Simulation summary

crystal  space group  case  measured  theory  bulk elastic modulus [GPa]
ClF3Rb4  Pm-3m  -  -  PBEsol+D3  26
TaMo3N4  P-6m2  -  -  PBEsol  374
CsCl-type CaPd  Pm-3m  -  -  SevenNet-0 (machine-learned potential)  57
hexagonal GaN  -  (11-20) in-plane biaxial strain of +0.8%  unstrained GaN (P63mc): bulk modulus 210 GPa (isotropic average of measured elastic constants)  PBEsol  181
L12 Pd3Sn  Pm-3m  -  -  PBEsol  180
CsCl-type RuTi  -  -  -  PET-MAD-S 1.6 (machine-learned potential)  167
AlB2-type B2Y  -  at 8 GPa  -  PBEsol  202
zincblende BP  -  (001) in-plane biaxial strain of -3%  unstrained BP (zinc blende, F-43m): bulk modulus 173 GPa (elastic measurements)  PBEsol  201
monoclinic O2Zr  -  -  bulk modulus 210 GPa (O2Zr type, 7-coordinated)  PBEsol  180
CuInPd2  P-6m2  -  -  PBEsol  138
AgAl  P-6m2  -  -  PBEsol  106
B2 AuY  Pm-3m  -  -  PBEsol  96
YScN2  P-4m2  on the lattice of YGaN2  -  PET-OMat-S+D3(BJ) (machine-learned potential)  168
rocksalt AgCl  Fm-3m  at 6 GPa  AgCl (Fm-3m) at ambient pressure: bulk modulus 44 GPa  PBEsol  87
ordered Hg0.5Zn0.5S0.5Te0.5  R3m  -  -  PET-OMat-S (machine-learned potential)  45
C2HfSi  P3m1  -  -  PET-OMAD-S (machine-learned potential)  167
Cs3RbI4  Pm-3m  -  -  PET-OMAD-S (machine-learned potential)  9
Ag2AuCd  P-3m1  -  -  PBEsol  118
WGe2Ru  Fm-3m  -  -  PET-OMAD-S (machine-learned potential)  218
TaCu2Ga  Fm-3m  -  -  LDA  192
Heusler LuPd2Sn  -  -  -  PET-OMAD-S (machine-learned potential)  120
GaN4Y3  P-4m2  -  -  PET-OMAD-S (machine-learned potential)  121
cubic CNb  -  -  bulk modulus 311 GPa (NaCl type)  PBEsol  322
BeHgS2  P3m1  -  -  PBEsol  70
2H delafossite CuInO2  -  -  -  PET-OMAD-S (machine-learned potential)  132
rocksalt CTi  Fm-3m  -  bulk modulus 242 GPa (cubic, polycrystal, 293 K)  PBEsol  269
hexagonal La2O3  -  -  bulk modulus 102 GPa (powder, high-pressure X-ray diffraction)  PBEsol  124
alpha-B2Mo  P6/mmm  -  bulk modulus 317 GPa (powder, synchrotron XRD in a diamond anvil cell to 32.1 GPa)  r²SCAN  313
hcp Ag  P63/mmc  -  Ag (Fm-3m): bulk modulus 105 GPa (adiabatic)  PBEsol  119
chalcopyrite AgAlTe2  -  -  -  PBEsol  50
B2 CuSc  Pm-3m  -  -  PBEsol  98
Lu3InP  Pm-3m  -  -  PET-OMAD-S (machine-learned potential)  70